Computed values

## hexagonal ordered Hf₀.₅Zr₀.₅ (P-6m2)
r2SCAN results
unit-cell parameter a: 3.219 Å
lattice constant c: 5.096 Å
mass density: 9.796 g/cm^3
average nearest-neighbour interatomic distance: 3.154 Å
shortest Zr nearest-neighbour distance: 3.154 Å
maximum first-shell bond length around zirconium: 3.219 Å

## orthorhombic Hg₂PbTe₃ (Cmc2₁)
PET-MAD-S 1.6+D3(BJ) (machine-learned potential) results
lowest optical-branch frequency at the BZ center (negative for an imaginary mode): 16.35 cm⁻¹

## monoclinic VF₃ (C2/m)
rVV10 results
magnetic moment per atom: 0.50 μB/atom

## monoclinic MgCr₂Cl₆ (C2/m)
rVV10 results
enthalpy of formation: -1.40 eV per atom

## CrCu5 (C2/m)
SevenNet-0 (machine-learned potential) results
enthalpy of formation: 0.11 eV per atom

## cubic Ta₃TiMn₈Al₄ (Pm-3m)
r2SCAN results
remark: doubtful
average DOS within approximately ±0.4 eV of the Fermi level: 0.636 states/eV per atom
near-EF spin polarization: -6.27 %
max. atomic spin moment ms: 3.012 μ_B

## 2H-MoS₂ (P6₃/mmc), under 2 GPa
r2SCAN+rVV10+SOC results
enthalpy difference with respect to the octahedral 1T structure: -289.4 meV atom⁻¹

## cubic WNi₇ (Fm-3m)
r2SCAN results
magnetic moment per atom: 0.21 μB/atom

## orthorhombic Cu₂SnTe₃ (Imm2), +1% biaxial strain parallel to (010)
r2SCAN+SOC results
calculated band gap Eg: 0.00 eV

## monoclinic C₇H₄Br₂O (P2₁/m), (010)-plane biaxial strain: +3%, cell clamped out of plane
r2SCAN+D3(BJ) results
directionally averaged hole effective mass (harmonic mean): 1.419 m0
strain-induced change in total energy: 2.011 meV atom⁻¹
avg. in-plane stress (+ = tension): 0.752 GPa

## tetragonal LuOs₂Ge₂ (I4/mmm)
PBEsol results
enthalpy of formation: -0.33 eV per atom

## triclinic Na₂H₁₆SO₁₂ (P-1), +1.5% biaxial strain parallel to (001)
PET-OMat-S+D3(BJ) (machine-learned potential) results
volume per atom: 8.6 Å3/atom
experiment: unstrained Na2H16SO12 (P-1): volume = 8.45 Å³/atom (293 K, diffraction)

## trigonal ordered ZrS₀.₅Se₁.₂₅Te₀.₂₅ (P3m1)
sX-LDA results
average DOS within approximately ±0.4 eV of the Fermi level: 0.172 states/eV per atom

## monoclinic GaAl₆NAs₆ (Cm), [100] axis strained uniaxially by +2.4%
MACE-MPA-0 (machine-learned potential) results
strain-induced change in total energy: 2.067 meV atom⁻¹
σ_uniaxial (tensile > 0): 1.332 GPa

## monoclinic Cr₃NiP₄ (Pm)
PBEsol results
volume per atom: 11.8 Å3/atom

## Ga2ScAlO6 (C2/m)
SCAN results
CBM effective mass: 0.37 m0

## cubic TaTcIrAl (F-43m)
r2SCAN results
volume per atom: 14.9 Å3/atom

## cubic KBaBi (F-43m)
LAK results
CBM effective mass: 0.20 m0

## rhombohedral PbOsF₆ (R-3)
HSE06 results
enthalpy of formation: -2.03 eV per atom

## tetragonal WV₄ (I4/m)
PBEsol+DMFT results
largest paramagnetic-state d-shell local moment at long times: 0.283 μ_B
largest instantaneous d-electron local moment: 1.889 μ_B
effective mass enhancement: 1.278

## rhombohedral V₂WMn₂ (R-3m)
HSE06 results
remark: doubtful: a missing or small moment may come from starting with too little spin, or none
average DOS within approximately ±0.2 eV of the Fermi level: 0.537 states/eV per atom

## monoclinic ZrMoWO₈ (Cm), [010] axis strained uniaxially by -0.75%
PBEsol results
unit-cell parameter a: 9.741 Å
b-axis lattice constant: 5.974 Å
lattice constant c: 6.397 Å
mass density: 4.516 g/cm^3
average nearest-neighbour interatomic distance: 1.809 Å
shortest O nearest-neighbour distance: 1.759 Å

## InGa5AsSb5 (P3m1), -1.2% uniaxial strain along [0001]
PBEsol0 results
calculated band gap Eg: 1.10 eV

## monoclinic C₃H₅N₅ (P2₁/c), under 1 GPa
r2SCAN+D3(BJ) results
calculated smallest direct gap: 3.748 eV